First-principles data

According to PBEsol, the Ti-In compound TiIn3 [I4/mmm, tetragonal] has a volume of 20.5 Å³/atom. According to AM05, SnSi2Ge3 [P3m1] (-1% biaxial strain in the (0001) plane) has a volume of 23.5 Å³/atom. At the EAM (force field) level, Pd (uniaxial strain ε = -1.6% along [111]) shows a volume of 14.7 Å³/atom. Experimentally, unstrained Pd (Fm-3m) has a volume of 14.71 Å³/atom (diffraction). At the PET-OMAD-S (machine-learned potential) level, the Mg-Ni-Sc compound MgNiSc2 [P4/mmm, tetragonal] shows a volume of 18.2 Å³/atom. According to PBEsol, Zn4Mg3S5Se2 [R3m, rhombohedral] has a volume of 21.5 Å³/atom. According to HSE06, the Ag-Pt-Cu-Al compound AgPtCuAl [Pmmm, orthorhombic] has a volume of 14.6 Å³/atom. According to PET-MAD-S 1.6 (machine-learned potential), Mg2AsP7 [P1] (-1% biaxial strain in the (001) plane) has a volume of 19.9 Å³/atom. According to HSE06, the Ca-Mg-Pd compound CaMg2Pd2 [I4/mmm, tetragonal] has a volume of 21.2 Å³/atom.